Simulation summary

Task: estimate the DFT (r2SCAN) result for Ba2YMn3O8 (P4/mmm) (remark: the magnetic order is undecided).
Answer: largest atom-resolved magnetic moment 3.47 μ_B, net magnetization 0.00 T, spin polarization ratio at the Fermi energy (absolute value) 0.00 % and energy by which FM order is favored over the best competing order -23 meV per magnetic atom

Task: estimate the r2SCAN+U result for Na₂CoGeO₄ (Pc) (remark: the magnetic order is undecided).
Answer: largest atom-resolved magnetic moment 2.50 μ_B, net magnetization 0.33 T and energy by which FM order is favored over the best competing order 0.0 meV per magnetic atom
Measurements on Na2CoGeO4 (phase not stated) find an ordered moment of 3 μB (for Co, 1.2 K).

Task: estimate the DFT (r2SCAN) result for shandite Co₃Sn₂S₂ (remark: the magnetic order is undecided).
Answer: largest atom-resolved magnetic moment 0.44 μ_B, net magnetization 0.11 T, spin polarization ratio at the Fermi energy (absolute value) 100 % and energy by which FM order is favored over the best competing order 4 meV per magnetic atom
Measurements on Co3Sn2S2 (R-3m) find an ordered moment of 0.3 μB (rhombohedral shandite, for Co, earlier transport measurements as cited) and a saturation moment per atom of 0.1412 μB (single crystal, 50 K, saturation magnetisation from M-H loop).

Task: estimate the DFT (r2SCAN) result for Hf₂Re₃Mn (P6₃/mmc).
Answer: largest atom-resolved magnetic moment 3.11 μ_B, net magnetization 0.00 T, spin polarization ratio at the Fermi energy (absolute value) 0.00 % and energy by which FM order is favored over the best competing order -143 meV per magnetic atom

Task: estimate the DFT (r2SCAN) result for Tm6NiTe2 (P-62m) (remark: 4f moments left out; the magnetic order is undecided).
Answer: largest atom-resolved magnetic moment 0.12 μ_B, net magnetization 0.09 T, spin polarization ratio at the Fermi energy (absolute value) 19 % and energy by which FM order is favored over the best competing order 2 meV per magnetic atom

Q: What does DFT (r2SCAN) give for Sr₂Ru₂O₇ (Fd3̄m)?
A: The largest atom-resolved magnetic moment is 1.43 μ_B, the net magnetization is 0.01 T, the spin polarization ratio at the Fermi energy (absolute value) is 61 % and the energy by which FM order is favored over the best competing order is -93 meV per magnetic atom.

Q: What does r2SCAN+U give for K6Co2O7 (P21/c)?
A: The largest atom-resolved magnetic moment is 2.91 μ_B, the net magnetization is 0.00 T and the energy by which FM order is favored over the best competing order is -157 meV per magnetic atom.

Q: What does DFT (r2SCAN) give for CaCuGe₂O₆ (C2/c)?
A: The largest atom-resolved magnetic moment is 0.71 μ_B, the net magnetization is 0.00 T and the energy by which FM order is favored over the best competing order is -4 meV per magnetic atom.

Q: What does DFT (r2SCAN) give for Y₃₆W₅SbO₇₂ (P1̄) (remark: the magnetic order is undecided)?
A: The largest atom-resolved magnetic moment is 0.05 μ_B, the net magnetization is 0.01 T and the spin polarization ratio at the Fermi energy (absolute value) is 65 %.

Task: estimate the hybrid DFT (HSE06) result for Mn₂Mo₃O₈ (P6₃mc).
Answer: largest atom-resolved magnetic moment 4.20 μ_B, net magnetization 0.00 T and energy by which FM order is favored over the best competing order -22 meV per magnetic atom
In experiments on it, the ordered moment is 4.2 μB (for Mn, 2 K, neutron powder diffraction).

Task: estimate the DFT (r2SCAN) result for ScNi₃Pt₄ (I4/mmm).
Answer: largest atom-resolved magnetic moment 0.96 μ_B, net magnetization 0.33 T, spin polarization ratio at the Fermi energy (absolute value) 50 % and energy by which FM order is favored over the best competing order 28 meV per magnetic atom

Task: estimate the r2SCANh result for Ti₆Nb₁₇MoO₃₆ (P1) (remark: the magnetic order is undecided).
Answer: largest atom-resolved magnetic moment 0.55 μ_B and net magnetization 0.01 T

Task: estimate the r2SCAN+U result for Ca16Mo15SiO48 (P-1).
Answer: largest atom-resolved magnetic moment 1.07 μ_B, net magnetization 0.02 T and energy by which FM order is favored over the best competing order -25 meV per magnetic atom

Task: estimate the DFT (r2SCAN) result for MnRhAs (P-62m).
Answer: largest atom-resolved magnetic moment 3.94 μ_B, net magnetization 0.00 T, spin polarization ratio at the Fermi energy (absolute value) 0.00 % and energy by which FM order is favored over the best competing order -15 meV per magnetic atom
In experiments on MnRhAs (P-62m), the ordered moment is 3.55 μB (for Mn, roughly, at 6 K, by neutron diffraction).

Q: What does DFT (r2SCAN) give for Ag₈CuHg₄Ge₃O₁₆ (P1) (remark: the magnetic order is undecided)?
A: The largest atom-resolved magnetic moment is 0.10 μ_B, the net magnetization is 0.03 T and the spin polarization ratio at the Fermi energy (absolute value) is 80 %.

Q: What does DFT (r2SCAN) give for hexagonal nickel(II) telluride (remark: the magnetic order is undecided)?
A: The largest atom-resolved magnetic moment is 0.46 μ_B, the net magnetization is 0.00 T, the spin polarization ratio at the Fermi energy (absolute value) is 0.00 % and the energy by which FM order is favored over the best competing order is -2 meV per magnetic atom.